PBE gives hcp Cr [P63/mmc] a cell volume per atom of 12 Å³/atom. When Cr (Im-3m) is measured, the volume is 11.99 Å³/atom (diffraction).
r2SCAN gives trigonal GaAl2B3N6 [P3m1] (+4.5% shear, axes [11-20] and [1-100]) a mh* (harmonic average over directions) of 0.714 m_e, a strain energy of 5.952 meV/atom and a shear component of the stress tensor of 4.698 GPa.